First-principles data

Formula & Space group & System & Theory & Remark & Result & experiment \\
\hline
Mg2Zn3S5 & I-4m2 & - & rVV10 & - & calculated smallest valence-to-conduction band gap at the same k-point 2.291 eV & - \\
TiPo & #194 & Hf replacing Ti (Hf_Ti), with 12.5% hafnium & LDA & - & electronic DOS in a window of about ±0.4 eV centered on the Fermi energy 0.836 states/eV per atom & - \\
AuNbS3 & #11 & sheet, 2-layer-thick film & r2SCAN+D3(BJ) & - & average nearest-neighbor distance 2.363 Å; thickness between the outermost atoms 14.62 Å; mean interlayer d-spacing 8.663 Å & - \\
Ca2AuCu & #123 & - & HSE06 & - & electronic DOS in a window of about ±0.4 eV centered on the Fermi energy 0.572 states/eV per atom & - \\
GaSiTe4 & #82 & Br replacing Te (Br_Te), 1-in-20 replacement & optB88-vdW & - & electronic DOS in a window of about ±0.4 eV centered on the Fermi energy 0.589 states/eV per atom & - \\
TiTaO4 & P21/c & neutral Ti vacancy, 36-atom cell & HSE06 & - & cell spin magnetic moment 2 μ_B & - \\
CaAgF4 & I41/a & (110) surface, 8.1 Å film & r²SCAN & - & average nearest-neighbor distance 2.100 Å; vertical distance between the film's topmost and bottommost nuclei 8.257 Å; shortest nearest-neighbor distance 1.995 Å & - \\
Y2FeIr4P3 & #115 & Ni replacing Fe (Ni_Fe), 1-in-4 replacement & r2SCAN+rVV10 & doubtful: it includes the strain energy of another functional's geometry & substitution energy -0.04 eV & - \\
(101) Zr4CoPt surface & #124 & 8.3 Å slab & MVS & - & electronic DOS in a window of about ±0.2 eV centered on the Fermi energy 0.967 states/eV per atom & - \\
α-Sn & Fd-3m & - & r2SCAN-L & - & electronic DOS in a window of about ±0.4 eV centered on the Fermi energy 0.066 states/eV per atom & - \\
(110) ScNbCo2 surface & #123 & 6.4 Å slab & r²SCAN & - & net spin moment 0.22 μB/atom & - \\
(010) LiLa2O3H surface & #71 & 3.7 Å slab & N12-SX & - & calculated bandgap energy 4.24 eV & - \\
Y2CoIn8 & #65 & Hf replacing Y (Hf_Y), 1-in-6 replacement & r²SCAN & - & electronic DOS in a window of about ±0.4 eV centered on the Fermi energy 0.387 states/eV per atom & - \\
Mn3N & - & (11-20) film, ~8 Å thick, outermost Mn replaced by Re & HSE06 & - & calculated bandgap energy 0.00 eV & - \\
ZrVRh6 & #123 & - & optB88-vdW & - & electronic DOS in a window of about ±0.4 eV centered on the Fermi energy 0.799 states/eV per atom & - \\
Cd5HgS3Te2Se & #8 & - & r²SCAN & - & directionally averaged hole effective mass (harmonic mean) 0.268 m_e; energy of mixing ΔE_mix (reference states: Cd5HgS3Te3 and Cd5HgS3Se3, both in space group Cm) -4.777 meV per atom & - \\
beta-TaNO & - & - & HLE17 & - & calculated bandgap energy 2.17 eV & band gap 2.4 eV (powder, diffuse reflectance) \\
chalcopyrite cadmium tin arsenide & - & Cu replacing Cd (Cu_Cd), 1-in-8 replacement & SCAN+rVV10 & - & calculated highest occupied to lowest unoccupied eigenvalue gap 0.000 eV & - \\
ZrMo2N3 & #193 & neutral missing Mo atom (v_Mo), relative to the pure elements, supercell of 36 atoms & SCAN+rVV10 & doubtful: it includes the strain energy of another functional's geometry & formation energy 0.87 eV & - \\
ordered PtS1.5Se0.5 & #6 & neutral missing Pt atom (v_Pt) (next to 5 S and 1 Se), relative to the pure elements, supercell of 24 atoms & LDA & doubtful: it includes the strain energy of another functional's geometry & formation energy 3.68 eV & - \\
NbPt6Ni2 & C2/m & (100) surface, 5.5 Å film & PBEsol & - & γ_surf 2.12 J/m^2 & - \\
SrCaNiZn & #160 & - & AM05 & - & heat of formation -0.05 eV atom⁻¹ & - \\
In3Ga3AlSb7 & #1 & neutral Al on the In site (Al_In) (site 1 of 3), 28-atom supercell & PBEsol & - & calculated highest occupied to lowest unoccupied eigenvalue gap 0.000 eV & - \\
(100) YbNi2Si2 surface & #139 & 5.8 Å slab & r2SCAN+SOC & - & electronic DOS in a window of about ±0.2 eV centered on the Fermi energy 2.554 states/eV per atom & - \\
Ag2CuAl2 & R3m & (11-20) surface, 4.3 Å film & r²SCAN & - & WF 4.20 eV & - \\
LaYBi2 & #166 & neutral Y on the La site (Y_La), 28-atom supercell & r²SCAN & - & electronic DOS in a window of about ±0.4 eV centered on the Fermi energy 0.124 states/eV per atom & - \\
W2CoRh & P1 & - & HSE06 & - & electronic DOS in a window of about ±0.4 eV centered on the Fermi energy 0.617 states/eV per atom & - \\
Ta2MnCuPt12 & #139 & - & r²SCAN & - & volume 15.2 Å³/atom & - \\
(11-20) Sr2P surface & #166 & 11.1 Å slab & HSE06 & doubtful: it includes the strain energy of another functional's geometry & γ_surf 0.58 J/m^2 & - \\
Sc4RhPt2Zn & R-3m & - & PET-MAD-S 1.6 (machine-learned potential) & - & lowest q = 0 optical phonon frequency ν_opt (minus sign if imaginary) 61.70 cm-1 & - \\
Sc2InN3 & P2/m & Hg substituting for In, 1 in 4 & r2SCAN+D3(BJ) & - & calculated largest eigenvalue gap in the neighborhood of the Fermi level 0.597 eV; calculated highest occupied to lowest unoccupied eigenvalue gap 0.000 eV & - \\
ordered Mg0.5Cd0.5Se0.75Te0.25 & #5 & S replacing Se (S_Se) (site 2 of 2), 1-in-12 replacement & PBEsol & - & substitution energy -0.21 eV & - \\